Computed values

Ir3Nb2Ru3 [#187] (superlattice with 1/1 periodicity) was studied in HSE06, where its calculated band gap equals 0.00 eV.
Within HSE06, CoLaSr [#63] is found to have a calculated band gap of 0.00 eV.
A15 IrMo3 was studied in rMS-RPBEl, where its calculated band gap equals 0.00 eV. In experiments on it, the band gap is 0 eV (a metal, no gap).
Within HSE06, Ta4ReWMnCr [Pmm2] (3 + 3 superlattice) is found to have a calculated band gap of 0.00 eV.
A two-dimensional structure of AsSe3Sn (2L, parallel orientation, Se eclipsing Se) was studied in HSE06+D3(BJ), where its calculated band gap equals 0.00 eV.
Within v2-sregTM, RhTi2 [#139] is found to have a calculated band gap of 0.00 eV. Measurements on RhTi2 (phase not stated) find a band gap of 0 eV (a metal, no gap).
Al4AsAu3Ba2 [#115] was studied in HSE06, where its calculated band gap equals 0.00 eV.
Within HSE06, HfRu2Cu [P4/mmm] is found to have a calculated band gap of 0.00 eV.
Within HSE06, BaBi4SrZn4 [#123] (superlattice with 1/1 periodicity) is found to have a calculated band gap of 0.00 eV.
ScCo2Ga2 [I4/mmm] was studied in revTPSS, where its calculated band gap equals 0.00 eV.
ordered Hf0.5Ti0.5S2 [#164] (superlattice with 4/4 periodicity) was studied in rVV10 (remark: doubtful: the gap is so narrow that the bands may be crossed or inverted), where its calculated band gap equals 0.13 eV.
Co2MgNi2Zr [#115] (superlattice with 2/2 periodicity) was studied in HSE06, where its calculated band gap equals 0.00 eV.